First-principles data

(100) Lu1 Pd2 Si1 surface (Pnma), thickness t = 3.6 Å by EV93 -> mean density of states in a window of roughly ±0.2 eV centred on E_F 0.635 states/eV per atom
Au7Ag5 (C2/m), Pt substituting for Ag (next to 5 Ag and 7 Au), 1 in 15 by r2SCAN -> cell length a 5.016 Å, cell parameter along the b axis 8.699 Å, c 9.682 Å, mean distance between the dopant and its 12 nearest neighbours 2.888 Å, relative variation of the volume per atom -0.402 %
LiO2 (Pbca), (001) surface, 3.7 Å film by PBEsol -> calculated lowest direct band-gap energy E_dir 0.738 eV
Cu2 Mg1 Se4 Sn1 (P-42m) by HSE06 -> C44 30.93 GPa, Poisson's ratio from the Hill-averaged bulk and shear moduli 0.322
Fe7 Zr6 (R-3m) by PET-OMat-S (machine-learned potential) -> Hill shear modulus 47.26 GPa, aggregate Young's modulus Y (VRH) 124.2 GPa, C11 185.8 GPa, C12 84.87 GPa, C13 74.23 GPa, C33 166.7 GPa
Pb3TeO4I2 (Amm2) by SevenNet-0 (machine-learned potential) -> lowest zone-center optical phonon frequency (negative if imaginary) 37.80 cm⁻¹
(11-20) Ba1 Ga1 Ir1 Sr1 surface (R3m), thickness t = 6.5 Å by r2SCAN -> mean density of states in a window of roughly ±0.2 eV centred on E_F 0.765 states/eV per atom
Al1 Gd3 O6 (Cmc2₁), V_O⁰ (site 4 of 4), 40-site supercell by PBEsol -> net spin magnetisation per cell 84 μ_B, largest atomic spin magnetic moment 6.855 μ_B
(110) Cu2 In1 Mn1 surface (Fm-3m), thickness t = 6.5 Å by r2SCAN+rVV10 -> surface energy per unit area 1.46 J m-2
Pt1 S1 Se3 Zr1 (Pm) by r2SCAN+D3(BJ)-ATM -> average volume per atom 22.7 Å³/atom
In1 Pt9 Sn2 (P4/mmm), Pt_Sn⁰, 24-site supercell by r2SCAN -> mean radial displacement of the defect's first coordination shell (positive outward) -0.012 Å, largest host-atom relaxation distance 0.082 Å
Cu1 Hf1 P2 (P4/nmm) by r2SCAN+SOC -> mean density of states in a window of roughly ±0.2 eV centred on E_F 0.285 states/eV per atom
rock-salt ScN (Fm-3m) by PBEsol -> mean density of states in a window of roughly ±0.4 eV centred on E_F 0.040 states/eV per atom
(11-20) C1 Ge3 surface (R-3m), thickness t = 5.4 Å by r2SCAN -> vacuum work function 4.48 eV
Mg2 O4 Si1 (P-3m1), Zr_Mg (site 1 of 2), 1 in every 8 substituted by r2SCAN -> net spin magnetisation per cell 1.936 μ_B, largest atomic spin magnetic moment 1.222 μ_B
rhombohedral perovskite LaNiO₃ by PBEsol (remark: doubtful) -> average volume per atom 10.9 Å³/atom [expt.: volume 11.30 Å³/atom (diffraction)]